Simulation summary

HSE06 run on KLi4NbO5 (space group P-1) finished: calculated maximum gap around the Fermi energy = 5.611 eV, calculated highest occupied to lowest unoccupied eigenvalue gap = 5.611 eV
HSE06@PBE run on B3N2P (space group Cm), substitutional aluminum on the boron site (Al_B) (site 4 of 6), 1 in 18 finished: calculated maximum gap around the Fermi energy = 1.563 eV, calculated highest occupied to lowest unoccupied eigenvalue gap = 1.563 eV
LDA run on SnGeSi2O8 (space group Pm), F substituting for O (site 4 of 8), 12.5% F finished: calculated maximum gap around the Fermi energy = 0.759 eV, calculated highest occupied to lowest unoccupied eigenvalue gap = 0.000 eV
r2SCANh run on ZnSiN2 (space group R3m), under -1.2% of biaxial strain in the (0001) plane (on the ordered crystal's own axes) finished: calculated maximum gap around the Fermi energy = 1.945 eV, calculated highest occupied to lowest unoccupied eigenvalue gap = 1.945 eV
AM05 run on Y2CdS4 (space group I41/amd), substitutional indium on the cadmium site (In_Cd), 1 in 4 finished: calculated maximum gap around the Fermi energy = 0.749 eV, calculated highest occupied to lowest unoccupied eigenvalue gap = 0.000 eV
PBE run on TiSiC2 (space group P63mc) finished: calculated maximum gap around the Fermi energy = 1.008 eV, calculated highest occupied to lowest unoccupied eigenvalue gap = 1.008 eV
PBEsol run on Si3Ge (space group P-4m2) finished: calculated maximum gap around the Fermi energy = 0.243 eV, calculated highest occupied to lowest unoccupied eigenvalue gap = 0.243 eV
PBEsol run on LaLuO3 (space group P3m1), substitutional hafnium on the lutetium site (Hf_Lu) (site 2 of 3), 16.7% Hf finished: calculated maximum gap around the Fermi energy = 2.576 eV, calculated highest occupied to lowest unoccupied eigenvalue gap = 0.000 eV [experimental value: undoped LaLuO3 (perovskite, Pnma): optical gap = 5.6 eV]
B3LYP+D3(BJ)-ATM run on HfZrTi2O8 (space group Cmm2), substitutional vanadium on the titanium site (site 1 of 2), 12.5% V (remark: doubtful) finished: calculated maximum gap around the Fermi energy = 3.190 eV
LDA run on 3C-SiC (space group F-43m), neutral interstitial carbon (C_i), 54-atom cell (remark: doubtful: the moment doesn't fit the electron count, so bands are partly filled on this k-mesh) finished: calculated maximum gap around the Fermi energy = 1.229 eV, calculated highest occupied to lowest unoccupied eigenvalue gap = 0.000 eV [experimental value: undoped SiC (3C, F-43m): band gap = 2.39 eV (298 K)]
HSE06@PBE run on NaLuS2 (space group R-3m), K substituting for Na, 1 in 7 finished: calculated maximum gap around the Fermi energy = 3.360 eV, calculated highest occupied to lowest unoccupied eigenvalue gap = 3.360 eV
HSE06 run on BaTiO3 (space group Pm), neutral interstitial oxygen (O_i), 30-atom cell finished: calculated maximum gap around the Fermi energy = 3.452 eV, calculated highest occupied to lowest unoccupied eigenvalue gap = 3.452 eV [experimental value: undoped BaTiO3 (P4mm): band gap = 3.05 eV (ceramic, 298 K)]
PBEsol run on HfZrO4 (space group Pmn21), neutral Zr vacancy, 24-atom cell finished: calculated maximum gap around the Fermi energy = 3.335 eV, calculated highest occupied to lowest unoccupied eigenvalue gap = 0.000 eV
HSE06 run on Ge2SSe3 (space group C2), neutral Se vacancy (site 2 of 2), 48-atom cell finished: calculated maximum gap around the Fermi energy = 2.061 eV, calculated highest occupied to lowest unoccupied eigenvalue gap = 2.061 eV
PBEsol run on HfZrGeSnO8 (space group I-4), neutral interstitial hydrogen (H_i), 24-atom cell finished: calculated maximum gap around the Fermi energy = 1.154 eV, calculated highest occupied to lowest unoccupied eigenvalue gap = 0.887 eV
PBEsol run on Sr3Mg5AlSb6 (space group C2/m), close pair finished: calculated maximum gap around the Fermi energy = 0.531 eV, calculated highest occupied to lowest unoccupied eigenvalue gap = 0.000 eV
PBEsol run on Zn4GeSiO8 (space group P3m1) finished: calculated maximum gap around the Fermi energy = 1.870 eV, calculated highest occupied to lowest unoccupied eigenvalue gap = 1.870 eV
HSEsol run on SiGe5N8 (space group Pm), substitutional bismuth on the germanium site (Bi_Ge) (site 5 of 5), 1 in 10 (remark: doubtful: the k-mesh, or the interpolation on it, may be too coarse) finished: calculated maximum gap around the Fermi energy = 1.687 eV, net spin magnetization integrated over the cell = 0.000 μ_B, maximum spin magnetic moment on a single atom = 0.000 μ_B
PBE0 run on Mo2SSe3 (space group P3m1), neutral vacancy on the sulfur sublattice (V_S), 24-atom cell finished: calculated maximum gap around the Fermi energy = 1.148 eV, calculated highest occupied to lowest unoccupied eigenvalue gap = 1.148 eV
revTPSS run on SrSnO3 (space group R-3), substitutional indium on the tin site (In_Sn), 1 in 6 finished: calculated maximum gap around the Fermi energy = 2.766 eV, calculated highest occupied to lowest unoccupied eigenvalue gap = 0.000 eV [experimental value: undoped SrSnO3 (Pnma): optical gap = 4.1 eV (roughly, an indirect gap, at an unstated temperature)]
HSE06 run on WMo3SeTe7 (space group P3m1), substitutional chromium on the molybdenum site (Cr_Mo) (site 3 of 3), 1 in 12 finished: calculated maximum gap around the Fermi energy = 0.940 eV, calculated highest occupied to lowest unoccupied eigenvalue gap = 0.940 eV
PBEsol run on AlVC2 (space group R3m) finished: calculated maximum gap around the Fermi energy = 0.837 eV, calculated highest occupied to lowest unoccupied eigenvalue gap = 0.837 eV
r2SCAN run on GeSi2N4 (space group I41/amd), substitutional oxygen on the nitrogen site (O_N), 1 in 16 finished: calculated maximum gap around the Fermi energy = 2.610 eV, calculated highest occupied to lowest unoccupied eigenvalue gap = 0.000 eV
optB88-vdW run on MoWTe2Se2 (space group P3m1), substitutional arsenic on the selenium site (As_Se) (next to 3 W), 12.5% As finished: calculated maximum gap around the Fermi energy = 0.334 eV, calculated highest occupied to lowest unoccupied eigenvalue gap = 0.000 eV